Computed values

scheelite-type CaMoO4 (I41/a) by HSE06 -> density 4.210 g/cm³, mean distance to the nearest neighbour 1.881 Å, lattice constant a 5.247 Å, lattice constant c 11.46 Å, mean distance from Ca to its 8 nearest neighbours 2.477 Å; vs expt.: density 4.255 g/cm³ (tetragonal, X-ray density), a = 5.226, c = 11.43 Å (scheelite, 298 K, X-ray diffraction)
VSnS2Se2 (Pm, no. 6) by HSE03 -> largest spin moment on one atom 1.595 μB
CaMnCl6 (C2, no. 5), neutral vacant Cl site (site 2 of 3), 32 atoms per supercell by LDA -> net spin moment of the cell 13 μB, largest spin moment on one atom 3.849 μB
FrTl2Cl3 (I4/mmm) by mBEEF -> hole mass (harmonic mean over directions) 0.961 m_e
TiIr2Al8 (Immm, no. 71), Pb replacing Al (next to 7 Al, 3 Ir and 1 Ti), 6.25% Pb doping by r²SCAN+SOC (remark: doubtful: the average over energy may be far from the value at the Fermi level itself, and can even change the other way) -> density of states within about 0.4 eV of the Fermi level 0.240 states/eV per atom
Y2LuAlO6 (R-3, no. 148) by TASK -> calculated widest gap near the Fermi level 6.058 eV, calculated gap between filled and empty levels 6.058 eV
1T-PdSe2 (P-3m1), (11-20) surface, 7.5 Å film by rMGGAC -> work function 4.80 eV; vs expt.: PdSe2 (puckered pentagonal layered, Pbca): work function 4.88 eV (film, 20 layers, Kelvin probe force microscopy)
ordered Sn0.3125Ge0.4375Si0.25 (P3m1, no. 156), Al replacing Sn (next to 3 Si and 1 Sn), 1-in-15 replacement by r²SCAN+rVV10 (remark: doubtful) -> net spin moment of the cell 0.269 μB, largest spin moment on one atom 0.023 μB
LiZr3 (I4/mmm, no. 139) by r²SCAN -> lattice constant a 4.367 Å, lattice constant c 8.932 Å
Ge2Sb2SeTe4 (Cm), Cd substituting for Sb (next to 2 Se and 4 Te), 1 in 8 by LDA (remark: doubtful: it includes the strain energy of another functional's geometry) -> substitution energy -0.23 eV
Ta5Mo (C2/m, no. 12) by EAM (force field) -> shear modulus (Hill average) 73.27 GPa, Young's modulus (Hill average) 196.0 GPa, Poisson's ratio (Hill average) 0.338, longitudinal speed of sound in a polycrystal 4.353 km/s, transverse speed of sound in a polycrystal 2.155 km/s, elastic Debye temperature 277.1 K
Hf4Ti2CN5 (P3m1, no. 156), neutral vacant C site, 48-atom supercell, referenced to the pure elements by r²SCAN -> formation energy 2.34 eV
Ti4NbGa3 (I4/mcm, no. 140) by PBEsol -> volume 16.0 Å³/atom
ordered BaSrSi0.75Ge0.25 (P-43m, no. 215) by r²SCAN-L (remark: doubtful: it includes the strain energy of another functional's geometry) -> formation energy -0.44 eV/atom
tetragonal Pt2Si, Cu replacing Si, 1-in-8 replacement by r²SCAN (remark: doubtful: the cell's symmetry or starting geometry may have kept it from a lower structure) -> lattice constant a 4.025 Å, lattice constant c 5.692 Å, change in volume per atom -0.522 %
Y3PBi2 (P-3m1), neutral P-on-Bi antisite, 24-atom cell by r²SCAN -> density of states within about 0.4 eV of the Fermi level 0.173 states/eV per atom